At the r²SCAN level, a neutral Sb-on-In antisite defect (site 7 of 8) in ordered InP$_{0.5}$As$_{0.25}$Sb$_{0.25}$ in No. 6 (relative to the pure elements, supercell of 32 atoms) shows a formation energy E$_f$ of 2.1 eV.

At the MACE-MPA-0 (machine-learned potential) level, CdSe in No. 136 shows a formation energy per atom of -0.6 eV atom⁻¹. When CdSe (P63mc) is measured, the formation enthalpy is -140 kJ/mol (298 K, thermochemical tables).

At the PBEsol level, Hf$_2$Cr$_3$Ir in No. 194 shows a c$_{33}$ of 368.8 GPa, a c$_{44}$ of 94.11 GPa and a Hill-averaged Poisson ratio of 0.337.

At the r2SCAN+rVV10 level, an Al substitutional on Ti in cubic Laves phase TiCo$_2$ (1/8 substitution) shows a substitutional energy of 0.2 eV.

According to WC, a neutral Sr vacancy in ordered Ba$_{0.75}$Sr$_{0.25}$Mg$_2$ in No. 160 (48-atom supercell) has a N(E) within ~0.4 eV of E$_F$ of 0.875 states/eV per atom.

According to PET-OMat-S (machine-learned potential), a neutral Ru vacancy (14-fold site) in NbRu$_3$Si$_2$ in No. 123 (relative to the pure elements, supercell of 24 atoms) has a formation energy E$_f$ of 1.9 eV.

At the r²SCAN level, N substituting for O in a sheet of OsTlOCl4 (1 in 4) shows a vacuum work function of 6.7 eV.

At the HSE06+D3(BJ) level, Au$_2$N$_4$TeSe in No. 1 shows a harmonic average of the effective mass of holes over crystal directions of 1.406 mₑ and a mixing enthalpy with respect to P$\bar{1}$ AuN$_2$Te and P$\bar{1}$ AuN$_2$Se of 1.127 meV/atom.

At the MS1 level, a (100)-oriented LaFeCN surface in No. 129 (slab thickness = 9.0 Å) (remark: doubtful: it includes the strain energy of another functional's geometry) shows a specific surface energy of 1.7 J/m2.

According to HSE03, a (110)-oriented CoPt$_2$ surface in No. 139 (slab thickness = 9.6 Å) has a net magnetic moment μ of 0.9 μ_B/atom.

At the HSE06 level, Ta substituting for Nb (site 2 of 2) in Ca2Nb3O8 in C2/m (1 in 6) (remark: doubtful: the average over energy may be far from the value at the Fermi level itself, and can even change the other way) shows a N(E) within ~0.4 eV of E$_F$ of 0.014 states/eV per atom.

According to LDA, a (010)-oriented CsRbPdSe$_2$ surface in No. 44 (slab thickness = 19.0 Å) (remark: doubtful: it includes the strain energy of another functional's geometry) has a specific surface energy of 0.4 J/m2.

According to HSE06, Li$_2$AgAsSeS$_3$ in No. 8 has a formation energy per atom of -0.7 eV atom⁻¹.

According to PBEsol, a film, in (010) orientation, of Ti$_4$In (approximately 8 Å in thickness, {001}-oriented with respect to the parent tetragonal axes) (remark: doubtful: the cells may be in different spin or electronic states, so their differences needn't come from the stated change) has a vacuum work function of 3.9 eV.

According to HSE06, the (001) surface of IrBiP in P21/c (8.8 Å film) has a vacuum work function of 4.6 eV.

At the rVV10 level, a (001)-oriented BaTeSe$_2$ surface in No. 15 (slab thickness = 14.4 Å) shows a VBM depth below vacuum of 4.9 eV.